Calculated properties

V2In (I4/mmm), -3% equibiaxial strain in (001), other strain components zero
functional: DFT-r2SCAN
remark: without LO-TO splitting
highest optical phonon frequency at Γ: 320 cm-1

In6N2P2SbAs (P1)
functional: DFT-PBEsol
remark: without LO-TO splitting
highest optical phonon frequency at Γ: 504 cm-1

Sc2AlN3 (C2/m), +2.25% shear strain between [010] and [100]
functional: PET-MAD-S 1.6 (machine-learned potential)
remark: without LO-TO splitting
highest optical phonon frequency at Γ: 763 cm-1

Sn4SSeTe2 (R3m), at 3 GPa
functional: DFT-r2SCAN
remark: without LO-TO splitting
highest optical phonon frequency at Γ: 201 cm-1

Sc4In2GaN7 (R3m)
functional: PET-MAD-S 1.6+D3(BJ) (machine-learned potential)
remark: without LO-TO splitting
highest optical phonon frequency at Γ: 683 cm-1

BaSc2Y (P4/mmm)
functional: DFT-r2SCAN
remark: without LO-TO splitting
highest optical phonon frequency at Γ: 172 cm-1

HfCo3B (Pm-3m)
functional: DFT-HSE06
remark: without LO-TO splitting
highest optical phonon frequency at Γ: 679 cm-1

ordered Si0.5Ge0.5 (P3m1), +3% (0001) biaxial strain
functional: PET-MAD-S 1.6 (machine-learned potential)
remark: without LO-TO splitting
highest optical phonon frequency at Γ: 406 cm-1
measured: Si0.5Ge0.5 (diamond-type random alloy, Fd-3m): highest zone-centre phonon = 490 cm⁻¹ (film, 300 K, Raman scattering)

BiInO2S (P4mm), using the BiGaO2S cell parameters
functional: DFT-PBEsol
remark: without LO-TO splitting
highest optical phonon frequency at Γ: 624 cm-1

γ′-Ni3Al, +2.4% (110) biaxial strain
functional: EAM (force field)
remark: without LO-TO splitting
highest optical phonon frequency at Γ: 372 cm-1

Zr2SnS2Se4 (P3m1)
functional: r²SCAN+D3(BJ)
remark: without LO-TO splitting
highest optical phonon frequency at Γ: 328 cm-1

chalcopyrite AgGaTe2, -2.25% strain along the [110] axis, no transverse cell relaxation
functional: DFT-r2SCAN
remark: without LO-TO splitting
highest optical phonon frequency at Γ: 207 cm-1

Ni2CuGa (P4/mmm), +6.75% shear strain between [110] and [001]
functional: HSEsol
remark: without LO-TO splitting
highest optical phonon frequency at Γ: 306 cm-1

CaZn (Pm-3m)
functional: DFT-HSE06
remark: without LO-TO splitting
highest optical phonon frequency at Γ: 157 cm-1

Cu2GaBTe4 (I-4), -1% [100] uniaxial strain
functional: DFT-PBEsol
remark: without LO-TO splitting
highest optical phonon frequency at Γ: 494 cm-1

Na2HfSO6 (R-3)
functional: HISS+SOC
remark: without LO-TO splitting
highest optical phonon frequency at Γ: 1000 cm-1

Rh2CuAl (Fm-3m)
functional: PET-OMat-S (machine-learned potential)
remark: without LO-TO splitting
highest optical phonon frequency at Γ: 291 cm-1

Si2Ge3C (Imm2), under +2.25% shear between [010] and [100]
functional: GFN1-xTB (tight binding)
remark: without LO-TO splitting
highest optical phonon frequency at Γ: 498 cm-1

WV2C3 (Amm2)
functional: DFT-PBEsol
remark: without LO-TO splitting
highest optical phonon frequency at Γ: 635 cm-1

NaBiZr2O6 (R3)
functional: HSE03+SOC
remark: without LO-TO splitting
highest optical phonon frequency at Γ: 790 cm-1

RuRhPtAl3 (Amm2), -3% biaxial strain in the (001) plane
functional: DFT-PBEsol
remark: without LO-TO splitting
highest optical phonon frequency at Γ: 397 cm-1

TeI3 (Cm)
functional: rVV10
remark: without LO-TO splitting
highest optical phonon frequency at Γ: 163 cm-1

Ga4AlP5 (I-4)
functional: PET-OMAD-S (machine-learned potential)
remark: without LO-TO splitting
highest optical phonon frequency at Γ: 420 cm-1

Cd2HgZnSe4 (Cm)
functional: DFT-r2SCAN
remark: without LO-TO splitting
highest optical phonon frequency at Γ: 205 cm-1